{"formula": "ordered Mg2Ta0.5Nb0.5N3", "sg": "Cm", "case": "pressurized to 7.5 GPa", "xc": "HSE06", "calculated bandgap [eV]": 2.76}
{"formula": "lanthanum oxide (La2O3)", "sg": "Pnma", "xc": "HSE06", "calculated bandgap [eV]": 3.87, "experimental value": "La2O3 (P-3m1): band gap 5.5 eV (optical edge)"}
{"formula": "Cu2Zr", "sg": "Cmcm", "xc": "HSE06", "formation energy from the elements [eV/atom]": -0.01}
{"formula": "InBa2O3F", "sg": "P4/nmm", "xc": "GW (G0W0@HSE06)", "calculated minimum direct band gap [eV]": 5.098}
{"formula": "ScYN2", "sg": "Pmmn", "xc": "SCAN", "remark": "doubtful: it includes the strain energy of another functional's geometry", "formation energy from the elements [eV/atom]": -2.08}
{"formula": "Pd2HfSi2", "sg": "I4/mmm", "xc": "PBEsol", "near-Fermi-level density of states (DOS, window half-width ≈ 0.2 eV) [states/eV per atom]": 0.497}
{"formula": "MgCdZnSe3", "sg": "P3m1", "xc": "MACE-MPA-0 (machine-learned potential)", "bulk modulus B [GPa]": 46}
{"formula": "AgZn5", "sg": "P-62m", "xc": "r2SCAN", "cell volume per atom [Å^3/atom]": 14.5}